Simulation summary

At the vdW-DF-cx level, trigonal AlGaWO6 (aluminum gallium tungsten oxide) [P-31c] shows a hole mass (harmonic mean over directions) of 1.022 m_e.

At the HSE06 level, tetragonal Ag-In-Ga compound AgInGa5 [P4/mmm] (remark: without LO-TO splitting) shows a highest zone-center phonon frequency of 156 cm⁻¹.

At the HSEsol level, tetragonal Ru-Co-Al compound Ru3CoAl4 [I4/mmm] ((110) in-plane biaxial strain of +1.5%) shows a density of states within about 0.2 eV of the Fermi level of 0.378 states/eV per atom.

At the r²SCAN level, cubic Zn-Ag compound ZnAg [Fd-3m] shows a volume of 15.8 Å³ per atom. In the lab, ZnAg (Pm-3m) shows a volume of 15.72 Å³/atom (diffraction).

According to GFN1-xTB (tight binding), Pb4HgSeTe4 [I4/mmm] (remark: without LO-TO splitting) has a highest zone-center phonon frequency of 180 cm⁻¹.

According to HSE12+SOC, tetragonal W-Mo-Ni compound W3Mo3Ni2 [P4mm] ([001]–[110] shear strain: +4.5%) has a density of states within about 0.2 eV of the Fermi level of 0.542 states/eV per atom.

According to LDA, TiCo2PtAl2 [Amm2] (on the lattice of TiCo2NiAl2) has a net magnetic moment of 0.00 μB per atom.

According to r²SCAN+SOC, trigonal LaDyCu2Si2 (lanthanum dysprosium copper silicide) [P-3m1] (remark: doubtful) has a density of states within about 0.2 eV of the Fermi level of 0.942 states/eV per atom.

According to PBEsol, rhombohedral Sn2GeSi [R3m] has a density of states within about 0.2 eV of the Fermi level of 0.123 states/eV per atom.

At the rMS-RPBEl level, monoclinic Mo-Au compound MoAu4 [C2/m] ((010) in-plane biaxial strain of +2%) shows a density of states within about 0.4 eV of the Fermi level of 0.891 states/eV per atom and a largest spin moment on one atom of 0.141 μB.

At the PBEsol+SOC level, D019 Fe3Ga (moments aligned ↑↑↓) shows a density of states within about 0.2 eV of the Fermi level of 1.385 states/eV per atom, a largest spin moment on one atom of 2.063 μB, a largest orbital moment on one atom, in size of 0.071 μB and an energy relative to the parallel start of 197.5 meV per Fe atom. In the lab, Fe3Ga (Fm-3m) shows an ordered moment of 2.5 μB (for Fe).

At the MACE-MPA-0 (machine-learned potential) level, tetragonal Y-Fe-Cd compound YFeCd5 [P4/mmm] ((110) in-plane biaxial strain of +1.6%) (remark: not the ground state) shows an energy relative to the unstrained cell of 2.919 meV/atom and a mean in-plane stress, positive in tension of 1.271 GPa.

According to BEEF-vdW, orthorhombic CaScCuS3 (calcium scandium copper sulfide) [Cmcm] has a formation energy of -1.65 eV per atom.

According to OFR2, tetragonal Fe-Cu compound FeCu8 [I4/mmm] (remark: doubtful: it includes the strain energy of another functional's geometry) has a formation energy of 0.09 eV per atom.

According to PBEsol, rhombohedral Cd5Mg2Se2Te5 [R3m] has a hole mass (harmonic mean over directions) of 0.239 m_e.

At the MS-B86bl level, monoclinic Ba2LaTaO6 (barium lanthanum tantalum oxide) [C2/m] (-0.5% strain applied along the [100] axis) shows a computed band gap of 3.86 eV.

According to WC, tetragonal CuGa2AsSe2 [I-4m2] has a computed band gap of 0.00 eV.

According to r²SCAN, trigonal Mg2SnS2Te [P3m1] has a volume of 22.7 Å³ per atom.

At the WC level, hexagonal Nb-Ir compound NbIr2 [P6/mmm] shows a density of states within about 0.2 eV of the Fermi level of 1.097 states/eV per atom and a mean Fermi velocity of 4.726 10⁵ m/s.

At the HSE06 level, tetragonal Y2MnNi4Sb3 (yttrium manganese nickel antimonide) [P-4m2] shows a density of states within about 0.2 eV of the Fermi level of 0.366 states/eV per atom, a spin polarisation near the Fermi level of 2.91 % and a largest spin moment on one atom of 4.191 μB.

According to SCAN+rVV10, La2PdZnO6 [R-3] has a computed smallest direct gap of 1.923 eV.

At the r²SCAN+D3(BJ) level, monoclinic C10H10Cl4N2Pt [C2/m] (at a pressure of 3 GPa) shows a lowest optical phonon at the zone centre (negative if imaginary) of 67.30 cm⁻¹.

At the AM05 level, triclinic Rb2K2Ag2AsP [P1] (50% unlike-species pairs, P1 ordering) shows a computed band gap of 1.19 eV.

At the r²SCAN level, tetragonal Mg-Hf-Zn compound MgHfZn [P4/nmm] shows a formation energy of -0.12 eV per atom.